First-principles data

BaO10Pb3S2 (Cm, no. 8); PBE0@PBE; computed band-gap energy 5.50 eV
Al6As5P (P31m, no. 157); AM05 (remark: doubtful: it includes the strain energy of another functional's geometry); formation enthalpy -0.41 eV per atom
Cu5In3O4(100) (P2, no. 3), 4.5 Å slab; PBE; computed band-gap energy 0.45 eV
3R-MoSSe (R3m); r2SCAN; computed band-gap energy 0.79 eV [lab value: MoSSe (P3m1): optical gap 1.68 eV (film, 1 layer, photoluminescence)]
HgSeTeZn (P3m1, no. 156); HSE06+D3(BJ); computed min. direct gap 0.608 eV
Al5Cu3Ni2 (P4/mmm, no. 123); SevenNet-0 (machine-learned potential) (remark: doubtful: it relaxed to a cell whose proportions differ from the given one's by over 8%); elastic stiffness coefficient c44 24.25 GPa
GeSb2SeTe3 (R3m, no. 160), isolated sheet, 1-layer; r2SCAN+rVV10 (remark: doubtful: it includes the strain energy of another functional's geometry); formation enthalpy -0.08 eV per atom
monoclinic LiYO2 (P21/c), neutral O vacancy (4-fold site), 32-atom cell, from the pure elements; PBE; ΔEf 6.46 eV
Al2GaP3 (I-4m2, no. 119); HSE06@PBE; computed min. direct gap 2.592 eV
MoNW (P2/m, no. 10); PBEsol (remark: doubtful: it includes the strain energy of another functional's geometry); formation enthalpy -0.31 eV per atom
GeO8Si3 (C2/m, no. 12); PBE; unit cell dimension a 8.601 Å; lattice parameter b 5.518 Å; cell parameter along the c axis 4.312 Å
hexagonal perovskite Cl3NiRb, neutral V_Cl center, 30 atoms per supercell; PBE; average outward movement of the atoms coordinating the defect site 0.114 Å; largest host-atom relaxation distance 0.145 Å
FeCo2Pt3 (C2/m), (010) surface, 5.7 Å film; PET-OMat-S (machine-learned potential); surface formation energy 2.21 J m⁻²
Co2Pd (I4/mmm), (110) surface, 3.7 Å film; PBEsol; average nearest-neighbor distance 2.333 Å; film thickness (nucleus to nucleus) 2.027 Å; separation of the closest pair of atoms 2.237 Å
B2CTe (R3m, no. 160), isolated sheet, 2 layers thick; r2SCAN+rVV10+SOC; DOS near EF (about ±0.2 eV) 0.242 states/eV per atom
Pb2SSe(11-20) (P3m1, no. 156), 5.0 Å slab; r2SCAN (remark: doubtful: it includes the strain energy of another functional's geometry); surface formation energy 0.16 J m⁻²